First-principles data

NaAlAsH (space group P63mc), +1% uniaxial strain along [11-20] by r2SCAN → static relative permittivity 10
Al4Ga2P3Sb3 (space group P3m1, trigonal), at the lattice parameters of Ga2Al4P3As3 by r2SCAN → mean nearest-neighbour distance 2.366 Å, avg. NN distance at the Sb site (4 neighbors) 2.498 Å
Lu2MoW (space group P4mm, tetragonal) by LDA → volume 20 Å³ per atom
MgPb5SSe5 (space group P2/m, monoclinic), +1.5% biaxial strain parallel to (001) by PET-OMat-S (machine-learned potential) → E(ε) − E(0) 2.547 meV per atom, mean in-plane stress (negative in compression) 0.945 GPa
CoNi3Te8 (space group R-3, rhombohedral) by PET-OMat-S (machine-learned potential) → volume 22 Å³ per atom
La2Pt4ZnAg3 (space group C222) by PBEsol → formation enthalpy -0.6 eV/atom
Co3IrNb2 (space group R-3m, rhombohedral) by HSE06 → lowest optical phonon frequency at Γ (imaginary shown as negative) -119.6 cm⁻¹
Pt3SrTl2 (space group P6/mmm, hexagonal) by HSEsol+SOC → density of electronic states g(E) within roughly 0.2 eV on either side of the Fermi level 0.268 states/eV per atom
GeSiC2 (space group P-4m2), +1% biaxial strain in the (001) plane by HSE06 → calculated bandgap 2.4 eV
CaF6NaSc (space group P3, trigonal) by vdW-DF2 → volume 12 Å³ per atom
AlGaN2 (space group Cmmm, orthorhombic) by r2SCAN → highest zone-center phonon frequency of the computed cell 789.1 cm⁻¹, E_mix (ref. GaN and AlN, both P42/mnm) 6.401 meV per atom
Nb2Si2W (space group P4/mbm, tetragonal) by PBEsol → room-temperature resistivity 36 micro-ohm cm
Ni2PdPt3Sb6 (space group R-3, rhombohedral) by MACE-MPA-0 (machine-learned potential) → compression modulus 112 GPa
Sr2YNbO6 (strontium yttrium niobate) (space group C2/m, monoclinic) by rSCAN → calculated bandgap 3.8 eV; vs observed: Sr2YNbO6 (P21/c): band gap = 3.9 eV (powder, diffuse reflectance)
AlGeTe3 (space group P-31m, trigonal) by vdW-DF3-opt2 → lowest optical phonon frequency at Γ (imaginary shown as negative) 54.74 cm⁻¹
As3Ga3InSb (space group Pm, monoclinic) by HSE06 → conduction-band effective mass 0.04 mₑ